Computed values

* Ga<sub>2</sub>InP<sub>2</sub>As [#119], 0.5 GPa: PET-MAD-S 1.6 (machine-learned potential) atomic volume 22.7 Å³ per atom
* In<sub>3</sub>Ca<sub>3</sub>S<sub>3</sub>ICl<sub>2</sub> [#8]: rVV10 incompressibility 21 GPa
* Al<sub>4</sub>Cu<sub>3</sub>Ag [#65]: MACE-MPA-0 (machine-learned potential) G<sub>VRH</sub> 27.33 GPa, E<sub>VRH</sub> 75.45 GPa, VRH Poisson's ratio 0.380, polycrystalline longitudinal sound velocity 4.888 km s⁻¹, polycrystalline transverse sound velocity 2.150 km s⁻¹, elastic Debye temperature θ<sub>D</sub> 297.9 K
* Al<sub>2</sub>GaY<sub>3</sub>N<sub>6</sub> [#156]: r2SCAN CBM effective mass 0.27 m_e
* AuNaBa<sub>2</sub>O<sub>4</sub> [#123]: HSE06 polycrystalline transverse sound velocity 2.560 km s⁻¹, elastic Debye temperature θ<sub>D</sub> 331.7 K
* magnesium orthosilicate [#164], uniaxially strained by -2.4% along [1-100]: r2SCAN lattice parameter a 5.848 angstrom, lattice parameter c 4.790 angstrom, crystallographic density D<sub>x</sub> 3.239 g/cc, average nearest-neighbor distance 1.760 angstrom, distance from oxygen to the closest atom in its first coordination shell 1.615 angstrom, longest center-to-vertex distance in the O coordination polyhedron 1.653 angstrom; vs measured: unstrained Mg2SiO4 (forsterite, Pnma): density 3.22 g/cm³ (theoretical density)
* beta-mercury sulfide [#216], uniaxially strained by +1% along [001]: PBEsol minimum optical phonon frequency ω<sub>min</sub> at the Γ point (imaginary modes negative) 173.7 cm⁻¹
* half-Heusler PdScSb: r2SCANh calculated band gap E<sub>g</sub> 0.65 eV; vs measured: band gap 0.23 eV
* Nb<sub>2</sub>Mo<sub>2</sub>CN<sub>3</sub> [#25], using the Ta<sub>2</sub>Nb<sub>2</sub>CN<sub>3</sub> cell parameters: HSE06 calculated band gap E<sub>g</sub> 0.00 eV
* Al<sub>2</sub>ZnCu<sub>4</sub>Sc [#123]: PBEsol ΔH<sub>f</sub> -0.25 eV atom⁻¹
* AlB<sub>2</sub>P<sub>2</sub>Sb [#156]: HSE06 CBM effective mass 0.35 m_e
* SnCdRbKCl<sub>6</sub> [#146]: optB88-vdW (remark: doubtful: it includes the strain energy of another functional's geometry) enthalpy of mixing ΔH<sub>mix</sub> from the R-3 end members Rb<sub>2</sub>CdSnCl<sub>6</sub> and K<sub>2</sub>CdSnCl<sub>6</sub> 1.110 meV atom⁻¹
* tribarium tungstate [#148]: PBEsol+U calculated band gap E<sub>g</sub> 3.05 eV
* CoNb<sub>2</sub> [#140], biaxially strained by +1.5% in the (110) plane: r2SCAN lattice parameter a 6.067 angstrom, lattice parameter c 5.075 angstrom, crystallographic density D<sub>x</sub> 8.707 g/cc, average nearest-neighbor distance 2.585 angstrom, distance from niobium to the closest atom in its first coordination shell 2.583 angstrom, longest center-to-vertex distance in the Nb coordination polyhedron 3.261 angstrom
* Sn<sub>3</sub>Mn<sub>4</sub>Sr<sub>4</sub>Ge [#107]: PBEsol (remark: not the ground state) ΔH<sub>f</sub> -0.20 eV atom⁻¹
* Ga<sub>3</sub>Rh<sub>2</sub>PtSc<sub>3</sub> [#189]: PBEsol (remark: without LO-TO splitting) highest Γ-point phonon frequency 247 cm⁻¹